Cd3Al2Si3O12 garnet: theory against experiment

Volume
- calculated, r2SCAN meta-GGA: 10.33 Å³/atom
- calculated, PBE0: 10.33 Å³/atom
- lab: 10.16 Å³/atom (diffraction)